When a chlorine substitutional on tellurium in TaMoSe2Te2 (space group P-6m2) (1/8 substitution) is calculated with PET-OMAD-S (machine-learned potential) (remark: doubtful: it includes the strain energy of another functional's geometry), the substitutional energy is -0.3 eV.
When a sheet of Mo2S3Se (space group Pm) (1 layer) is calculated with HSE06@PBE, the E_vac − E_VBM is 5.9 eV.
We ran PBEsol on Na2ThF6 (10-10) (space group P-62m) (t_film = 5.2 Å) and found that its calculated lowest direct band-gap energy E_dir is 6.460 eV.
We ran LAK on a neutral hafnium vacancy defect in FeB-type HfSi (32-atom supercell) and found that its mean density of states in a window of roughly ±0.4 eV centred on E_F is 0.322 states/eV per atom.
Measurements on RuTi (Pm-3m) find a formation enthalpy of -154 kJ/mol (by calorimetry). When RuTi (space group Pm-3m) is calculated with PBEsol (remark: doubtful: it includes the strain energy of another functional's geometry), the E_f is -0.7 eV atom⁻¹.
When Nb2Cr2CN (010) (space group P2_1/m) (t_film = 9.1 Å) is calculated with PBEsol, the specific surface energy is 3.3 J/m².
We ran r²SCAN+D3(BJ) on a (11-20) film of MgBi (about 9 Å thick, with Pb for the outermost Mg) and found that its mean density of states in a window of roughly ±0.2 eV centred on E_F is 0.414 states/eV per atom.
We ran PBEsol on a titanium substitutional on tantalum in TaWN2 (space group Pmm2) (1/8 substitution) and found that its a-axis length is 2.847 Å, its b-axis lattice constant is 2.885 Å, its unit-cell edge length c is 4.990 Å, its average distance from the dopant site to its 6 nearest neighbors is 2.186 Å and its volume change per atom is -0.777 %.
We ran PBE on a chlorine substitutional on oxygen (site 1 of 4) in MgZn3O4 (space group P3m1) (1/16 substitution) and found that its a-axis length is 3.337 Å, its unit-cell edge length c is 10.65 Å, its average distance from the dopant site to its 4 nearest neighbors is 2.432 Å and its volume change per atom is 4.411 %.
When Fe5PtNi4 (space group Pmmm) is calculated with PBE, the mean density of states in a window of roughly ±0.4 eV centred on E_F is 0.771 states/eV per atom, the spin polarization near E_F is -42.67 % and the largest on-site spin moment is 2.752 Bohr magnetons.
When Sn2Ge3Si3 (space group P3m1) is calculated with HSE06, the calculated ε(lowest unoccupied) − ε(highest occupied) is 0.087 eV.
When a film, in (110) orientation, of ScN (approx. thickness 10 Å, Ta instead of the outermost Sc) is calculated with LDA, the mean density of states in a window of roughly ±0.2 eV centred on E_F is 0.481 states/eV per atom.
When a zirconium substitutional on yttrium in M'-YTaO4 (1/4 substitution) is calculated with AM05 (remark: doubtful), the net spin magnetization integrated over the cell is 0.414 Bohr magnetons and the largest on-site spin moment is 0.145 Bohr magnetons.
We ran r2SCAN on the (11-20) surface of R8 Ge (space group R-3) (17.5 Å film, hydrogen-capped) and found that its E_vac − E_CBM is 4.2 eV.
When a thallium substitutional on rubidium (site 3 of 3) in Rb2Zr3OF12 (space group R-3m) (1/4 substitution) is calculated with PBE0@PBE, the calculated widest band gap in the vicinity of the Fermi level is 7.891 eV and the calculated ε(lowest unoccupied) − ε(highest occupied) is 7.891 eV.
When HfNbO4 (space group P-4m2) is calculated with LDA (remark: doubtful), the mean density of states in a window of roughly ±0.4 eV centred on E_F is 0.518 states/eV per atom.
When a neutral nitrogen vacancy defect in B1 InN (supercell of 32 atoms, under indium-rich conditions) is calculated with MACE-MPA-0 (machine-learned potential), the E_f is 1.4 eV.
We ran PBEsol on MgCdCr4Se8 (space group F-43m) and found that its CBM effective mass is 0.23 m_e.
We ran PBE on Mg5Ge (space group R32) and found that its a-axis length is 5.431 Å, its unit-cell edge length c is 15.15 Å, its volumetric mass density is 2.500 g/cc, its average nearest-neighbor distance ⟨d_NN⟩ is 3.098 Å and its min. internuclear distance is 3.097 Å.
When N substituting for O (site 6 of 6) in Pb3ZrTi2O9 (space group P4mm) (1 in 18) is calculated with PBE, the calculated widest band gap in the vicinity of the Fermi level is 1.524 eV and the calculated ε(lowest unoccupied) − ε(highest occupied) is 0.000 eV.
When InAl2N3 (11-20) (space group P3m1) (t_film = 6.5 Å) is calculated with PBE+D3 (remark: doubtful: it includes the strain energy of another functional's geometry), the specific surface energy is 1.9 J/m².
When a film, in (010) orientation, of HfTiSi2 (~10 Å thick, indexed on the ordered crystal's axes, outermost Hf replaced by Nb) is calculated with PBE, the mean density of states in a window of roughly ±0.2 eV centred on E_F is 0.686 states/eV per atom, the spin polarization near E_F is -6.23 % and the largest on-site spin moment is 0.107 Bohr magnetons.
We ran PBE on PrAlO3 (space group R-3c) and found that its largest on-site spin moment is 1.891 Bohr magnetons.
When an oxygen substitutional on nitrogen (next to 1 In and 5 Sc) in Sc3InAlN5 (space group Cm) (1/15 substitution) is calculated with PBEsol, the calculated widest band gap in the vicinity of the Fermi level is 0.966 eV and the calculated ε(lowest unoccupied) − ε(highest occupied) is 0.000 eV.